DFT results

vdW-DF-cx run on LiIrSe2 [#164], under 4 GPa pressure finished: elastic constant C33 = 105.3 GPa, elastic constant C44 = 53.42 GPa, Poisson's ratio (Hill average) = 0.281, longitudinal speed of sound in a polycrystal = 4.245 km/s, transverse speed of sound in a polycrystal = 2.342 km/s, elastic Debye temperature = 300.9 K
r2SCAN run on ReO3 [#191] (remark: without LO-TO splitting) finished: highest zone-center phonon = 880 cm⁻¹
LDA run on rhombohedral Ba2BiTaO6, +2.4% shear, axes [1-100] and [0001] finished: calculated band gap = 2.48 eV; vs measured: Ba2BiTaO6 (R-3): band gap = 3.2 eV (film, 40 nm, optical absorption)
PBE0 run on HfZrSnS6 [R-3] finished: calculated band gap = 1.99 eV
HSE06 run on AsSeF [P63mc] finished: electron effective mass = 0.20 electron masses
rigid-ion Morse (force field) run on Li2BaSiO4 [#121] (remark: without LO-TO splitting) finished: highest zone-center phonon = 842 cm⁻¹
HSE06 run on Sr2HfPtO6 [#225], under 2.5 GPa pressure finished: calculated band gap = 3.80 eV
r2SCAN run on CdLa2MnO6 [#146], R3-ordered, unlike-pair fraction 57% finished: largest spin moment on one atom = 2.660 μB, energy relative to the R-3 order = 68.29 meV/atom
PET-OMAD-S+D3(BJ) (machine-learned potential) run on AsOF [P21], +0.5% biaxial strain in the (010) plane finished: volume = 15.5 Å³ per atom
PBEsol run on Li5PO [P4/mmm] (remark: without LO-TO splitting) finished: highest zone-center phonon = 588 cm⁻¹
EAM (force field) run on MoNi7 [P-6m2] (remark: without LO-TO splitting) finished: highest zone-center phonon = 313 cm⁻¹
SCAN+rVV10 run on isoferroplatinum (FePt3), (001) biaxial strain, ε = +1.6% (remark: not the ground state) finished: magnetic moment = 1.14 μB per atom; vs measured: unstrained FePt3 (disordered, Fm-3m): saturation moment per atom = 1 μB (disordered by plastic deformation, 24.9 at.% Fe)
r2SCAN+D3(BJ) run on ZrMo3S8 [#44] finished: longest distance from S to its first shell of neighbours = 2.572 Å
PBEsol run on SrMgCu4Sn2 [#166] finished: calculated band gap = 0.00 eV
PBEsol run on RbKNaAuF6 [F-43m] (remark: without LO-TO splitting) finished: highest zone-center phonon = 492 cm⁻¹
PBEsol run on Zr2Pt3 [#63] finished: calculated band gap = 0.00 eV